[PBE] Hf3Co2Si3 (space group Cmcm, No. 63), +2% biaxial (001) strain at constant perpendicular cell length: electronic density of states near the Fermi level (within about 0.4 eV) = 0.730 states/eV per atom, average of the two in-plane principal stresses (tension taken as positive) = 7.538 GPa
[PBE] LaScO3 (space group C2/m), at 6 GPa: cell volume per atom = 13.7 A^3/atom; vs experiment: LaScO3 (Pnma) at ambient pressure: volume 13.31 Å³/atom (diffraction)